DFT results

PBEsol run on AgCuIn₄ intermetallic (I422) finished: length of lattice vector a = 6.773 Å, unit cell dimension c = 5.347 Å, crystal density = 8.540 g/cm³, average distance from each atom to its closest neighbor = 2.812 Å, separation of the closest pair of atoms = 2.673 Å
PBE run on AgCrSSe (R3m), P atom occupying a Se lattice site (P_Se), on 1 of 7 sublattice sites finished: length of lattice vector a = 3.629 Å, unit cell dimension c = 20.67 Å, average distance from the dopant site to its 6 nearest neighbors = 2.494 Å, relative change in mean atomic volume = -1.499 %
r2SCAN run on tritin tetranitride (I4₁/amd), Ga atom occupying a Sn lattice site (Ga_Sn) (4-fold site), on 1 of 12 sublattice sites finished: length of lattice vector a = 6.356 Å, unit cell dimension c = 9.033 Å, average distance from the dopant site to its 4 nearest neighbors = 2.024 Å, relative change in mean atomic volume = -1.378 %
r2SCAN run on TaNbC₂ (tantalum niobium carbide) (P-6m2) finished: length of lattice vector a = 3.697 Å, unit cell dimension c = 4.430 Å
PBE run on GaBP₂ (R3m), Si atom occupying a Ga lattice site (Si_Ga), +1% biaxial strain in the (0001) plane (cubic {111}), 1 in 7 substituted finished: length of lattice vector a = 3.581 Å, unit cell dimension c = 17.62 Å, average distance from the dopant site to its 4 nearest neighbors = 2.246 Å, relative change in mean atomic volume = -0.311 %
PBE run on Mg₂AsI (R3m) finished: length of lattice vector a = 4.461 Å, unit cell dimension c = 23.07 Å, crystal density = 3.138 g/cm³, average distance from each atom to its closest neighbor = 2.631 Å, separation of the closest pair of atoms = 2.488 Å
PBE run on In₄TeSeS₂, freestanding sheet finished: length of lattice vector a = 4.083 Å, b-axis length = 7.029 Å, vertical height h between the lowest and highest atoms = 5.651 Å
PBEsol run on stannite Cu₂HgGeS₄, (001) biaxial strain, ε∥ = +1.5% finished: length of lattice vector a = 5.539 Å, unit cell dimension c = 10.24 Å [lab value: unstrained Cu2HgGeS4 (stannite, I-42m): a = 5.487, c = 10.543 Å (300 K)]
PBEsol run on Ca₃SnH₂ (calcium tin hydride) (Cmcm) finished: length of lattice vector a = 8.748 Å, b-axis length = 11.21 Å, unit cell dimension c = 5.209 Å, crystal density = 3.133 g/cm³, average distance from each atom to its closest neighbor = 2.390 Å, separation of the closest pair of atoms = 2.209 Å [lab value: a = 8.866, b = 11.371, c = 5.22 Å (296 K, diffraction, on the paper's own axes)]
r²SCAN+rVV10 run on Al₄B₄N₇As (Pm) finished: length of lattice vector a = 6.920 Å, b-axis length = 2.871 Å, unit cell dimension c = 9.879 Å, lattice angle β of the conventional cell = 93.61 °
PBE run on MgCdZnO₃ (magnesium cadmium zinc oxide) (Imm2) finished: length of lattice vector a = 3.373 Å, b-axis length = 3.384 Å, unit cell dimension c = 14.42 Å
PBE run on MnCdPI (P3m1) finished: length of lattice vector a = 3.904 Å, unit cell dimension c = 7.183 Å, crystal density = 5.697 g/cm³, average distance from each atom to its closest neighbor = 2.679 Å, separation of the closest pair of atoms = 2.425 Å
PBEsol run on SnGeSi₂O₈ (Pm) finished: length of lattice vector a = 4.362 Å, b-axis length = 2.870 Å, unit cell dimension c = 8.894 Å
r2SCAN run on GaTe, sheet finished: length of lattice vector a = 4.085 Å, b-axis length = 10.04 Å, average distance from each atom to its closest neighbor = 2.552 Å, vertical height h between the lowest and highest atoms = 3.548 Å, mean bond length at the Ga site for 4-fold coordination = 2.626 Å
PBEsol run on indium mononitride (F-43m), Zn atom occupying an In lattice site (Zn_In), on 1 of 16 sublattice sites finished: length of lattice vector a = 4.952 Å, average distance from the dopant site to its 4 nearest neighbors = 2.046 Å, relative change in mean atomic volume = -1.548 %
PBE run on Sr₂TiSnO₆ (strontium titanium tin oxide) (I4/m) finished: length of lattice vector a = 5.647 Å, unit cell dimension c = 8.107 Å, crystal density = 5.624 g/cm³, average distance from each atom to its closest neighbor = 2.114 Å, separation of the closest pair of atoms = 1.975 Å
PBE run on alpha-PbO2-type tin(IV) oxide (Pbcn), Sb atom occupying a Sn lattice site (Sb_Sn), on 1 of 8 sublattice sites finished: length of lattice vector a = 4.814 Å, b-axis length = 5.857 Å, unit cell dimension c = 5.341 Å, average distance from the dopant site to its 6 nearest neighbors = 2.065 Å, relative change in mean atomic volume = 1.741 %
PBEsol run on half-Heusler DyNiSb finished: length of lattice vector a = 6.266 Å [lab value: a = 6.298 Å (MgAgAs type (half-Heusler))]
PBEsol run on InAlO₃ (indium aluminum oxide) (R3c) finished: length of lattice vector a = 5.150 Å, unit cell dimension c = 13.34 Å, crystal density = 6.172 g/cm³, average distance from each atom to its closest neighbor = 1.935 Å, mean bond length at the In site for 6-fold coordination = 2.195 Å
PBE run on RuPtAuCu intermetallic (Pmm2) finished: length of lattice vector a = 2.768 Å, b-axis length = 3.853 Å, unit cell dimension c = 5.623 Å, crystal density = 15.42 g/cm³, average distance from each atom to its closest neighbor = 2.685 Å, separation of the closest pair of atoms = 2.670 Å
PBE run on hexagonal close-packed aluminium finished: length of lattice vector a = 2.840 Å, unit cell dimension c = 4.764 Å, crystal density = 2.693 g/cm³, average distance from each atom to its closest neighbor = 2.840 Å, mean bond length at the Al site for 12-fold coordination = 2.866 Å [lab value: Al (fcc, Fm-3m): density = 2.698 g/cm³ (298 K)]
r2SCAN run on WAl₁₂ intermetallic (Im-3), Ge atom occupying an Al lattice site (Ge_Al), on 1 of 24 sublattice sites finished: length of lattice vector a = 7.535 Å, average distance from the dopant site to its 11 nearest neighbors = 2.826 Å, relative change in mean atomic volume = 0.116 %
PBE run on TaNbP₂ (tantalum niobium phosphide) (Imm2), Ge atom occupying a P lattice site (Ge_P) (site 3 of 6), 8.33% Ge-doped finished: length of lattice vector a = 3.359 Å, b-axis length = 3.338 Å, unit cell dimension c = 34.51 Å, average distance from the dopant site to its 6 nearest neighbors = 2.586 Å, relative change in mean atomic volume = 1.062 %
PBEsol run on alpha-trisilicon tetranitride, Ga atom occupying a Si lattice site (Ga_Si) (site 1 of 2), on 1 of 12 sublattice sites finished: length of lattice vector a = 7.846 Å, unit cell dimension c = 5.652 Å, average distance from the dopant site to its 4 nearest neighbors = 1.879 Å, relative change in mean atomic volume = 2.133 %